When Hf₆CoSb₂ (P6̄2m) is calculated with r2SCAN meta-GGA, the theoretical band gap is 0.0 eV.

When YAlCO (P63mc) is calculated with r²SCAN, without spin-orbit coupling, at 300 K, the electron density-of-states effective mass is 1.50 mₑ and the DOS effective mass md* for holes is 1.87 mₑ.

We ran HSE06 hybrid DFT on AgCuInGaTe₄ (I4̄) and found that its net spin moment is 0.0 μB per atom.

When KCuO (I4/mmm) is calculated with BSE on r²SCAN, the linear dichroism in O K-edge XAS is 1.79 Mb and the E_CBM − E_peak for the first O K-edge XANES peak (BSE) is 0.8 eV.

When Fe4GaAl3 (I4/mmm) is calculated with r2SCAN meta-GGA, the mean atomic volume is 13 Å³/atom.

We ran r²SCAN+rVV10 on In₂F₃ (C2/m) and found that its net spin moment is 0.0 μB per atom.

We ran HSE06 hybrid DFT on YAlSe3 (Pnma) and found that its theoretical minimum direct band gap is 1.38 eV.

When Hf₂Ge (I4/mcm) is calculated with r2SCAN meta-GGA, the smallest principal plasma frequency is 2.90 eV, the largest plasma energy ħω_p along any direction is 5.14 eV, the plasma frequency ωp along a is 2.90 eV, the plasma frequency along the b axis is 2.90 eV, the plasma frequency along the c axis is 5.14 eV and the rms Fermi velocity is 5.08 10⁵ m/s.

When V-phase Nb₄Ni₄Si₇ is calculated with r2SCAN meta-GGA, the width of the energy window where the principal components of Re ε differ in sign is 0.00 eV, the chroma C* is 9, the CIELAB L* is 76, the CIE a* is 0.00, the CIELAB b* is 9 and the lowest of the three principal plasma energies is 2.24 eV.

We ran r2SCAN meta-GGA on SrRh₂P₂ (I4/mmm) and found that its heat of formation is -1.1 eV atom⁻¹.

When As (P6₃/mmc) is calculated with r²SCAN+D4, the net spin moment is 0.0 μB per atom.

When Li2ZnNb4O12 (P1) is calculated with r2SCAN meta-GGA, the electronic dielectric permittivity εel (r2SCAN meta-GGA) is 5.04.

We ran ensemble Monte Carlo (on r²SCAN's valleys corrected by HSE06) on Cu₂Al₂TeS₃ (C2) and found that its electron drift velocity vd at E = 100 kV/cm is 1.37 10⁷ cm/s.

When Mg₂CdTe₃ (Imm2) is calculated with r²SCAN+rVV10, the heat of formation is -0.9 eV atom⁻¹.

We ran r2SCAN meta-GGA on Li2MnCrO4 (C2/m) and found that its highest Γ-point phonon frequency without LO–TO splitting is 590 cm^-1, its strongest IR peak intensity normalized to the sum of all IR intensities is 35 %, its integrated intensity of the strongest infrared band is 1962 km/mol per formula unit, its volume-normalised total infrared band strength is 78.17 km/mol per Å³ and its frequency of the most intense IR-active mode is 466 cm^-1.

We ran HSE06 hybrid DFT on Cu2CdGeS4 (I-42m) and found that its mean atomic volume is 20 Å³/atom. In experiments on Cu2CdGeS4 (Pmn21), the volume is 19.85 Å³/atom (diffraction).

We ran r²SCAN+U on Ag₂CuRuO₄ (P2/m) and found that its thermal-conductivity-weighted median phonon mean free path Λ50 at 300 K (Boltzmann transport, r2SCAN with Hubbard U) is 10.7 nm and its four-phonon scattering fraction for heat-carrying modes at 300 K from the Boltzmann transport equation with r2SCAN+U is 16.0 %.

We ran r2SCAN meta-GGA on B20 NiSi and found that its net spin moment is 0.0 μB per atom.

When a (103)-oriented surface of BaPd₂As₂ (P4/mmm) is calculated with r2SCAN meta-GGA, the γ_surf is 0.8 J/m2.

When Sc2AsTe (R-3m) is calculated with r2SCAN meta-GGA, the heat of formation is -1.5 eV atom⁻¹.

When Nb₄CoP (P4/mcc) is calculated with r2SCAN meta-GGA, the mean atomic volume is 16 Å³/atom. When it is measured, the volume is 15.58 Å³/atom (diffraction).

We ran r²SCAN, for one domain at 0 K on wurtz-stannite AgCd₂GaS₄ and found that its magnitude of the longitudinal piezoelectric coefficient d33 along c is 7.5 pC/N.

We ran phonons alone in r²SCAN, at 300 K on Zr₃GaN (Cmcm) and found that its r2SCAN electron mean free path at 300 K, including any spin-orbit correction is 4.7 nm and its electron-phonon resistivity ρe-ph at T = 300 K is 33.34 μΩ cm.

When In₅Bi₂Te (Cm) is calculated with r²SCAN+rVV10, the theoretical band gap is 0.0 eV.